compound & symmetry & case & theory & remark & result & measured \\
\hline
HgCd3S3Se & P3m1 & neutral S-on-Hg antisite, 32-atom cell, from the pure elements & GGA-PBEsol & doubtful: two programs disagree under PBEsol & defect formation energy 1.72 eV & - \\
SnS & Pnma & (010) surface, 8.1 Å film & LDA & - & theoretical band gap 0.90 eV & bulk SnS (alpha-SnS, orthorhombic Pnma): band gap = 1.05 eV \\
GdLiSe$_{2}$ & R$\bar{3}$m & - & GGA-PBEsol & - & largest spin moment on one atom 6.901 μB & - \\
(010) NbLaBa$_{2}$O$_{6}$ surface & C2/m & 12.3 Å film & GGA-PBEsol & - & electron affinity 1.77 eV & - \\
SnPbSrBa$_{5}$O$_{2}$ & P4/mmm & - & PBE+D3 & - & energy of mixing from Sr6PbSnO2 and Ba6PbSnO2 in the P4/mmm structure 6.964 meV/atom & - \\
(010) Co$_{2}$Pd$_{4}$Si$_{3}$ surface & Amm2 & 15.5 Å film & GGA-PBEsol & - & surface energy 2.25 J/m² & - \\
collapsed tetragonal CaFe2As2 & I4/mmm & (101) surface, 3.7 Å film & GGA-PBEsol & doubtful & ionization potential 4.79 eV & - \\
2H-PbI$_{2}$ & P$\bar{3}$m1 & gallium substitutional on lead, under -0.75% of biaxial strain in the (0001) plane, 1 in 9 & PBE+D3(BJ) & - & theoretical widest gap near the Fermi level 1.327 eV; theoretical gap between filled and empty levels 0.059 eV & undoped PbI2 (P-3m1): band gap = 2.3 eV \\
Al$_{2}$In$_{2}$PAs$_{3}$ & Pm & - & GGA-PBE & - & theoretical widest gap near the Fermi level 0.934 eV; theoretical gap between filled and empty levels 0.934 eV & - \\
(010) InAl$_{3}$P$_{2}$Sb$_{2}$ surface & Cm & 4.2 Å film & GGA-PBE & - & mean distance to the nearest neighbour 2.428 Å; distance between the film's outermost nuclei 3.392 Å; shortest distance between two atoms 2.306 Å & - \\
Fe2CoNi & P4/mmm & (110) surface, 6.0 Å film & BLYP & - & work function 4.36 eV & - \\
NbP & I4$_{1}$md & neutral phosphorus vacancy, 36-atom cell, P-rich & r²SCAN & doubtful: it includes the strain energy of another functional's geometry & defect formation energy 4.07 eV & - \\